DFT results

mBEEF predicts that Ta (space group Pm-3n) has a cell volume per atom of 17.8 A^3/atom. Experimentally, Ta (P-421m) has a volume of 18.44 Å³/atom (295 K, diffraction).
DFT-r2SCAN gives the Sc-Co-Al-Ga compound ScCoAlGa (space group Cmc21, no. 36) a near-Fermi-level density of states (DOS, window half-width ≈ 0.2 eV) of 0.660 states/eV per atom.
r2SCAN+rVV10 predicts that ordered InSe0.5S0.5 (space group R3m, no. 160) has a CBM effective mass of 0.14 m_0.
DFT-PBEsol gives Cs4Rb4ZnHgBi4 (space group C2/m, no. 12) a calculated E_g (direct) of 0.403 eV.
HSEsol predicts that the scandium vanadium oxide Sc2V2O7 (space group C2/m, no. 12) (spins ferromagnetic) has a net magnetic moment μ of 0.18 μB per atom.
DFT-PBEsol predicts that VHfCN (space group R3m, no. 160) (+0.75% uniaxial strain along [1-100]) has a cell volume per atom of 10.2 A^3/atom.
DFT-r2SCAN predicts that the calcium ruthenium gold oxide Ca2RuAu3O6 (space group C2/m, no. 12) has a net magnetic moment μ of 0.25 μB per atom.
DFT-HSE06 predicts that the sodium silver thallium fluoride Na2AgTlF6 (space group R3, no. 146) (-2% biaxial strain in the (11-20) plane) has a calculated band gap of 2.91 eV.
DFT-PBEsol gives ordered Sn0.5Ge0.125Si0.375 (space group Cm, no. 8) a heat of formation of 0.12 eV/atom.
DFT-r2SCAN gives Mg6S5Se (space group R3m) a directionally averaged hole effective mass (harmonic mean) of 0.764 m_0.
r2SCAN+D3(BJ) predicts that C16H15 (space group P-1, no. 2) (at 1 GPa) has a largest C–ligand distance in the first coordination shell of 1.497 angstrom and a relative volume change of -6.745 %.
WC predicts that Sr2IrPtO6 (space group P-3m1) has a near-Fermi-level density of states (DOS, window half-width ≈ 0.2 eV) of 0.726 states/eV per atom.
AM05 predicts that the Mg-Y-Cu compound MgY2Cu2 (space group P4/mbm, no. 127) has a near-Fermi-level density of states (DOS, window half-width ≈ 0.2 eV) of 1.057 states/eV per atom.
TASK gives Na2MgH4 (space group I4/mmm) (remark: doubtful) a directionally averaged hole effective mass (harmonic mean) of 1.213 m_0.
DFT (LDA) gives the manganese nickel zinc carbide Mn2NiZnC (space group P4/mmm, no. 123) (spins parallel) a calculated band gap of 0.00 eV.
DFT-r2SCAN predicts that the hafnium germanide Hf2Ge (space group I4/mcm, no. 140) (+0.5% uniaxial strain along [001]) has a length of lattice vector a of 6.589 angstrom, a unit-cell edge length c of 5.321 angstrom, a density of 12.35 g/cm³, a mean NN distance of 2.769 angstrom, a shortest Ge nearest-neighbour distance of 2.660 angstrom and a largest Ge–ligand distance in the first coordination shell of 2.823 angstrom. In experiments on unstrained Hf2Ge (CuAl2 type, I4/mcm), a = 6.574, c = 5.361 Å.
DFT-PBEsol gives indium niobate (space group P2/c, no. 13) (+1.5% uniaxial strain along [010]) a calculated E_g (direct) of 3.351 eV.
DFT-PBEsol predicts that MoCoB2 (space group Pnma) has a cell volume per atom of 9.0 A^3/atom.
DFT-PBEsol predicts that the scandium palladium boride ScPd3B (space group Pm-3m, no. 221) has a cell volume per atom of 14.5 A^3/atom.
HSE06+D3 gives Ga5Al3Se5S3 (space group P3m1, no. 156) (-0.75% uniaxial strain along [1-100]) a length of lattice vector a of 3.664 angstrom, a unit-cell edge length c of 32.70 angstrom, a density of 4.002 g/cm³, a mean NN distance of 2.395 angstrom, a shortest Ga nearest-neighbour distance of 2.349 angstrom and a largest Ga–ligand distance in the first coordination shell of 2.496 angstrom.
PET-MAD-S 1.6 (machine-learned potential) predicts that the molybdenum tin selenide Mo15Sn2Se19 (space group R-3c, no. 167) (-3% biaxial strain in the (0001) plane) has a cell volume per atom of 21.7 A^3/atom.
DFT-PBEsol predicts that a two-dimensional (2D) nanosheet of niobium molybdenum sulfide NbMoS4 (+2% biaxial strain in its plane) has a near-Fermi-level density of states (DOS, window half-width ≈ 0.2 eV) of 0.481 states/eV per atom, a strain energy per atom of 11.03 meV atom⁻¹ and an avg. in-plane σ_2D (tension > 0) of 2.941 N/m.
DFT-r2SCAN gives the La-Co-Zn compound LaCoZn3 (space group Pm-3m, no. 221) (at 15 GPa) a length of lattice vector a of 4.387 angstrom, a density of 7.747 g/cm³, a mean NN distance of 2.375 angstrom, a shortest Zn nearest-neighbour distance of 2.194 angstrom, a largest Zn–ligand distance in the first coordination shell of 2.194 angstrom and a relative volume change of -12.58 %.
DFT-HSE06 gives Rb3K2LiAs2 (space group R-3m) (on the lattice of Rb3K2LiSb2) a calculated band gap of 0.63 eV.
DFT-PBEsol gives the La-Zn compound La2Zn17 (space group R-3m, no. 166) a heat of formation of -0.27 eV/atom. As measured, La2Zn17 (R-3m) has a formation enthalpy of -473.2 kJ/mol (powder, 298 K, solution calorimetry in liquid tin).
DFT-PBEsol gives tetragonal dichromium boride (-1% biaxial strain in the (001) plane) a near-Fermi-level density of states (DOS, window half-width ≈ 0.2 eV) of 0.830 states/eV per atom, a strain energy per atom of 3.288 meV atom⁻¹ and an average in-plane normal stress (+ tensile, − compressive) of -6.061 GPa.
DFT-r2SCAN gives the Np-Sn compound NpSn3 (space group P4/mmm, no. 123) a cell volume per atom of 25.6 A^3/atom. Experimentally, NpSn3 (Pm-3m) has a volume of 24.77 Å³/atom (diffraction).
revTPSS predicts that Ge3P4 (space group P-43m) has a cell volume per atom of 20.3 A^3/atom.
r2SCAN+SOC gives Hf6SnBi2 (space group P-62m) a heat of formation of -0.19 eV/atom.
r2SCAN+D4 predicts that C11H17NSe3 (space group P1, no. 1) (remark: doubtful: the cell isn't fully relaxed) has a heat of formation of -0.06 eV/atom.
PBEsol+DMFT predicts that the copper manganese gallium selenide Cu2MnGaSe4 (space group I-42m, no. 121) has a largest persistent d-electron local moment in the paramagnet of 4.235 Bohr magnetons and a max. d-shell μ_inst of 4.311 Bohr magnetons.
DFT-PBEsol predicts that the Ni-Au compound NiAu (space group R-3m, no. 166) has a cell volume per atom of 14.1 A^3/atom.